InAgCu2 [P-3m1, no. 164] was studied in DFT (LDA), where its volume equals 15.1 Å^3/atom.

Ti2CN [P4/mmm, no. 123] (+0.8% uniaxial strain parallel to [100]) was studied in PET-MAD-S 1.6 (machine-learned potential), where its volume equals 9.9 Å^3/atom.

hafnium silicon telluride (HfSiTe) [P4/nmm, no. 129] was studied in optB88-vdW, where its volume equals 22.8 Å^3/atom. When it is measured, the volume is 21.84 Å³/atom (diffraction).

InAl3N4 [Cm] was studied in DFT-r2SCAN, where its volume equals 11.6 Å^3/atom.

Pt2GaBi [Pmmn, no. 59] was studied in DFT-PBEsol, where its volume equals 19.5 Å^3/atom.

Within rVV10, rhombohedral indium monoselenide (+1% equibiaxial strain in (0001)) is found to have a volume of 31.0 Å^3/atom.

Within DFT-PBEsol, BaCaTiO4 [I4mm, no. 107] (+1.6% equibiaxial strain in (100)) is found to have a volume of 14.2 Å^3/atom.

Within DFT-r2SCAN, Ba2BiNbO6 [I4/m] is found to have a volume of 15.8 Å^3/atom.

Within DFT-PBE, Hf2Ta5N7 [C2/m] is found to have a volume of 11.0 Å^3/atom.

Within MACE-MPA-0 (machine-learned potential), La2Ru3Fe3Si4 [P2/m, no. 10] is found to have a volume of 16.1 Å^3/atom.

Hf3ScTi4Si8 [Pm] was studied in DFT-PBEsol, where its volume equals 15.7 Å^3/atom.

YGaAlN3 [P21, no. 4] (+1.6% uniaxial strain parallel to [010]) was studied in PET-OMAD-S (machine-learned potential), where its volume equals 12.8 Å^3/atom.

Within EAM (force field), Co4Ni3Cu [Pmmm] (at 2 GPa) is found to have a volume of 11.0 Å^3/atom.

Within DFT (LDA), stishovite (silicon dioxide) is found to have a volume of 7.7 Å^3/atom. Experimentally, it has a volume of 7.77 Å³/atom (300 K, diffraction).

Within DFT-PBE, Hf2ZrTiN4 [Cm, no. 8] (+1.5% equibiaxial strain in (010)) is found to have a volume of 11.5 Å^3/atom.

Within DFT (LDA), BaSrZrHfO6 [Pmmm, no. 47] is found to have a volume of 13.9 Å^3/atom.

TaW3Mo3 [Cm, no. 8] (+1% equibiaxial strain in (001)) was studied in DFT-PBE, where its volume equals 16.4 Å^3/atom.

Ge2Ga2Se5 [P-3m1, no. 164] (P = 6 GPa) was studied in DFT (LDA), where its volume equals 19.0 Å^3/atom.

Within DFT-PBE, Pb3HfTi2O9 [P-3m1, no. 164] (-2% equibiaxial strain in (10-10)) is found to have a volume of 12.9 Å^3/atom.

Within DFT-PBEsol, CdTi2SnO6 [R3, no. 146] is found to have a volume of 12.3 Å^3/atom.

ScSb3Se4Te2 [R3m, no. 160] (-2% uniaxial strain parallel to [0001]) was studied in PBE+D3(BJ), where its volume equals 26.8 Å^3/atom.

Within DFT-r2SCAN, Cd4S2TeSe [Pmm2] (Pm order with 62% unlike pairs) is found to have a volume of 28.5 Å^3/atom.

In3Ga4AlP8 [Pm] was studied in GFN1-xTB (tight binding), where its volume equals 23.4 Å^3/atom.

ordered W0.6Mo0.4Si2 [C2/m, no. 12] (+0.5% uniaxial strain parallel to [001]) was studied in PET-OMAD-S (machine-learned potential), where its volume equals 13.4 Å^3/atom.